{"formula": "K5Co8S10", "sg": "P1", "xc": "r²SCAN", "computed band gap [eV]": 0.50}
{"formula": "CsAgSiCl6", "sg": "P-421m", "xc": "r²SCAN+rVV10", "computed band gap [eV]": 2.96}
{"formula": "Ni7Cu", "sg": "P-6m2", "xc": "PBE", "computed band gap [eV]": 0.00}
{"formula": "MgPt(CN)2", "sg": "C2/c", "xc": "PBEsol", "computed band gap [eV]": 0.00}
{"formula": "CsFeZnP2", "sg": "I-4m2", "xc": "r²SCAN", "computed band gap [eV]": 0.51}
{"formula": "LiCaAlF6", "sg": "P312", "xc": "HSE06", "computed band gap [eV]": 10.09, "measured": "LiCaAlF6 (P-31c): band gap 12.65 eV (single crystal, synchrotron VUV reflection and luminescence excitation spectra)"}
{"formula": "CsBiP2S6", "sg": "P-1", "xc": "HSE06", "computed band gap [eV]": 3.12}
{"formula": "barium zinc tantalate", "sg": "P63/mmc", "xc": "r²SCANh", "computed band gap [eV]": 4.89}
{"formula": "NaBPO4F", "sg": "P21", "xc": "r²SCAN", "computed band gap [eV]": 6.61}
{"formula": "LiCo(CN2)2", "sg": "C2/c", "xc": "r²SCAN+rVV10", "computed band gap [eV]": 1.10}
{"formula": "Li5ON", "sg": "P-6m2", "xc": "HSE06", "computed band gap [eV]": 2.42}
{"formula": "cesium fluorosulfate", "sg": "Cc", "xc": "HSE06", "computed band gap [eV]": 7.16}
{"formula": "Ra3Bi2O6", "sg": "Cmcm", "xc": "r²SCAN", "computed band gap [eV]": 1.09}
{"formula": "thulia", "sg": "R-3c", "xc": "HSE06", "remark": "4f levels left out", "computed band gap [eV]": 6.17, "measured": "Tm2O3 (Ia-3): band gap 5.4 eV (optical edge)"}
{"formula": "gadolinium bromotungstate", "sg": "C2/m", "xc": "r²SCAN+rVV10", "computed band gap [eV]": 2.63}
{"formula": "CsCuCdSe2", "sg": "I-4m2", "xc": "r²SCAN+rVV10", "computed band gap [eV]": 1.29}
{"formula": "Tl4BaSI4", "sg": "I4/mmm", "xc": "HSE06", "computed band gap [eV]": 2.56}
{"formula": "K2AgSbI6", "sg": "P-3", "xc": "HSE06", "computed band gap [eV]": 3.03}
{"formula": "cubic perovskite CsHgF3", "sg": "Pm-3m", "xc": "PBE0", "computed band gap [eV]": 3.17}
{"formula": "Na2Ti2As2O", "sg": "I4/mmm", "xc": "r²SCAN", "computed band gap [eV]": 0.27}
{"formula": "CsAuO2", "sg": "Cmcm", "xc": "r²SCANh", "computed band gap [eV]": 2.96}
{"formula": "AlSi3As", "sg": "Cc", "xc": "HSEsol", "computed band gap [eV]": 1.07}
{"formula": "YbLuGa4", "sg": "Imm2", "xc": "r²SCAN", "computed band gap [eV]": 0.00}
{"formula": "NiFe2F8", "sg": "Immm", "xc": "PBE", "computed band gap [eV]": 0.38}
{"formula": "NaAsTe2", "sg": "R-3m", "xc": "HSE06", "computed band gap [eV]": 1.21}
{"formula": "CsOsCl6", "sg": "F-43m", "xc": "HSE06", "computed band gap [eV]": 2.26}
{"formula": "YGa3S6", "sg": "R3", "xc": "r²SCAN", "computed band gap [eV]": 2.53}
{"formula": "AcGaO3", "sg": "Pm-3m", "xc": "r²SCANh", "computed band gap [eV]": 4.92}
{"formula": "Na11Mn8(PO4)P8", "sg": "P2", "xc": "r²SCAN", "computed band gap [eV]": 0.63}
{"formula": "LiNiO2", "sg": "Pna21", "xc": "r²SCAN+U", "computed band gap [eV]": 1.90, "measured": "LiNiO2 (R-3m): band gap 0.4 eV (powder)"}
{"formula": "OsSi2AsP3", "sg": "Cmc21", "xc": "r²SCAN", "computed band gap [eV]": 1.20}
{"formula": "Ce3NiSb6", "sg": "C2/m", "xc": "r²SCAN", "computed band gap [eV]": 0.00}